Computed values

Formula  Symmetry  System  Functional  Remark  Mean atomic volume [Å³/atom]  experimental value
zinc blende silver monoiodide  -  -  PBE+D3(BJ)  -  34.3  volume 34.31 Å³/atom (diffraction)
tetrataenite (FeNi)  -  uniaxial strain ∥ [100]: +0.5%  MACE-MPA-0 (machine-learned potential)  -  11.4  unstrained FeNi (P4/mmm): volume 11.49 Å³/atom (diffraction)
GaIn<sub>2</sub>ScO<sub>6</sub>  R3, No. 146  +1.5% isotropic strain within the (0001) plane  PBEsol  -  11.9  -
tungsten monophosphide  I4<sub>1</sub>md, No. 109  -  PBE  -  14.7  WP (Pnma): volume 14.39 Å³/atom (diffraction)
Ta<sub>2</sub>Hf<sub>4</sub>CN<sub>5</sub>  P-3m1, No. 164  -  PW91  -  11.6  -
AlIn<sub>3</sub>Sb<sub>4</sub>  Cm, No. 8  Cm-type order, 42% pairs of dissimilar atoms  PBEsol  -  33.0  -
RuZrCa<sub>2</sub>O<sub>6</sub>  I4/m, No. 87  at p = 1.5 GPa  CHGNet 0.3.0 (machine-learned potential)  -  12.6  -
Ni<sub>4</sub>Co<sub>2</sub>FeMn  Pmm2, No. 25  -  MACE-MPA-0 (machine-learned potential)  -  11.3  -
Sc6CdB2Sb  P4/mmm  -  PET-OMAD-S (machine-learned potential)  -  19.6  -
magnesium silicon nitride  P3m1, No. 156  -  PET-MAD-S 1.6 (machine-learned potential)  -  10.8  -
ZnBiF6  R-3  +1.2% uniaxial strain along [0001]  PBE  -  17.1  -
GeSi<sub>4</sub>  R-3m, No. 166  -  Tersoff (force field)  -  20.5  -
La3Ni4Si4  Immm  +0.5% biaxial strain in the (001) plane  PET-MAD-S 1.6 (machine-learned potential)  -  18.5  -
filled skutterudite Ru<sub>4</sub>LaP<sub>12</sub>  -  -1.5% isotropic strain within the (001) plane  optB88-vdW  -  15.7  -
AlGa<sub>7</sub>Sb<sub>8</sub>  Pmm2, No. 25  -2.4% isotropic strain within the (001) plane  PET-MAD-S 1.6 (machine-learned potential)  -  28.3  -
Y2Sc3N5  C2/m  -1.5% biaxial strain in the (001) plane  MACE-MPA-0+D3(BJ) (machine-learned potential)  -  12.3  -
Mo<sub>3</sub>W<sub>2</sub>N<sub>5</sub>  P-6m2, No. 187  +1.6% isotropic strain within the (0001) plane  PBEsol  -  10.2  -
Nb<sub>2</sub>SrLi<sub>2</sub>O<sub>7</sub>  Cmcm, No. 63  -0.75% isotropic strain within the (001) plane  PET-OMat-S (machine-learned potential)  -  12.1  unstrained Nb2SrLi2O7 (Cmcm): volume 11.74 Å³/atom (diffraction)
AgWK<sub>2</sub>F<sub>6</sub>  Fm-3m, No. 225  -  PBE  -  18.4  -
Ga<sub>2</sub>InAg  C2/m, No. 12  -  AM05  -  19.3  -
TiBiO<sub>3</sub>  Pm-3m, No. 221  -  PET-OMat-S (machine-learned potential)  -  12.5  -
Mg6ZnO7  R-3m  +2% uniaxial strain along [11-20]  MACE-MPA-0 (machine-learned potential)  -  9.8  -
TiCoAgAl  P4mm  -3.6% biaxial strain in the (001) plane  WC  -  13.9  -
chromium disilicide  P6<sub>4</sub>22, No. 181  uniaxial strain ∥ [0001]: -1.2%  rSCAN  -  11.6  unstrained CrSi2 (P6422): volume 12.02 Å³/atom (diffraction)
Pb<sub>3</sub>Sn<sub>3</sub>C<sub>4</sub>Ge<sub>2</sub>  P3m1, No. 156  -  r²SCAN+rVV10  -  21.2  -
Sc3Al2N5  R-3m  -1.5% biaxial strain in the (0001) plane  PBE  -  10.1  -
Al4PAs3  P-43m  -2% uniaxial strain along [001]  r²SCAN  -  22.2  -
WNbC  P3m1  -  AM05  -  13.0  -
magnesium ferrite  Fd-3m, No. 227  -  PBE  not the ground state  11.1  volume 10.43 Å³/atom (diffraction)
PbSi<sub>3</sub>C<sub>2</sub>Ge<sub>2</sub>  P3m1, No. 156  -  GFN1-xTB (tight binding)  -  17.3  -
NaCl-type iron mononitride  -  -  PBE  not the ground state; doubtful  8.3  FeN (F-43m): volume 9.99 Å³/atom (diffraction)
Hg<sub>3</sub>Mg<sub>2</sub>O<sub>5</sub>  Imm2, No. 44  -  SevenNet-l3i5 (machine-learned potential)  -  15.9  -